Simulation summary

## Zr3TiN2 (Amm2)
WC results
calculated band gap: 0.00 eV

## SnPtS₂Se₂ (P3m1)
B3LYP results
calculated band gap: 1.14 eV

## Cs₂SiF₆ (Fm3̄m), under 2.5 GPa pressure
DFT-PBEsol results
calculated band gap: 7.68 eV

## ZrHfO₄ (P4̄m2), +1% equibiaxial strain in (001)
DFT-PBE results
calculated band gap: 4.06 eV

## Ti₃HfO₈ (P2)
r2SCAN0 results
calculated band gap: 5.29 eV

## CdS (P6₃/mmc)
rev-vdW-DF2 results
calculated band gap: 0.52 eV
lab value: CdS (P63mc): band gap = 2.45 eV (298 K)

## tetragonal BaTiO3 (P4mm)
GW (G0W0@LDA) results
calculated band gap: 3.37 eV
lab value: band gap = 3.25 eV

## Ga2Al4AsPSb4 (P3m1)
WC results
remark: doubtful: the gap is so narrow that the bands may be crossed or inverted
calculated band gap: 0.05 eV

## Ni₂NbZr (Pm), -3.6% strain applied along the [010] axis
SCAN results
calculated band gap: 0.00 eV

## TiAs (P6₃/mmc), +2% equibiaxial strain in (0001)
DFT (LDA) results
calculated band gap: 0.00 eV

## paraelectric NbLiO₃ (R3̄c), under 16 GPa pressure
HSE06@PBE results
calculated band gap: 4.71 eV
lab value: NbLiO3 (R3c) at ambient pressure: optical gap = 3.8 eV (single crystal, approximate, absorption edge at 330 nm)

## Hf3S4Se2, sheet, +1.5% biaxial strain in its plane
GLLB-SC results
calculated band gap: 2.22 eV

## ScYSi₂O₇ (C2), +1% equibiaxial strain in (001)
hybrid DFT (HSE06) results
calculated band gap: 6.55 eV

## TiNbHf₂O₈ (I4̄2m)
DFT-PBEsol results
calculated band gap: 0.19 eV

## SnSSe (P3̄m1)
GW (G0W0@PBEsol) results
calculated band gap: 1.23 eV
lab value: SnSSe (alloy, P-3m1): band gap = 1.59 eV (nanostructure, diffuse reflectance)

## SO₂ (P4₃2₁2)
SCAN results
calculated band gap: 3.03 eV

## TiHfNi₂O₆ (R3), +1.6% equibiaxial strain in (0001)
PBEsol+U results
calculated band gap: 3.35 eV

## gamma-Si₃N₄
r2SCANh results
calculated band gap: 4.77 eV
lab value: band gap = 4.8 eV (cubic spinel, powder, soft X-ray absorption and emission spectroscopy)

## FeSi-type RuSi
AM05 results
calculated band gap: 0.23 eV
lab value: band gap = 0.31 eV (activated resistivity)

## TiZrSr₂O₆ (I4/m)
DFT (r2SCAN) results
calculated band gap: 3.11 eV

## SiO2 (P6322), +2.4% biaxial strain in the (0001) plane, other dimensions held
HSE06@PBE results
calculated band gap: 7.16 eV
lab value: unstrained SiO2 (phase not stated): band gap = 9.0 eV (300 K)

## Ti₃Mg₂O₈ (P6₃mc), with the lattice vectors of Mg₂Zr₃O₈
PBE0 results
calculated band gap: 4.73 eV

## TiZrPb₂O₆ (P4/mmm)
hybrid DFT (HSE06) results
calculated band gap: 3.35 eV

## AsGaSe₂Te (R3m)
r2SCAN+D3(BJ) results
remark: doubtful: the gap is so narrow that the bands may be crossed or inverted
calculated band gap: 0.05 eV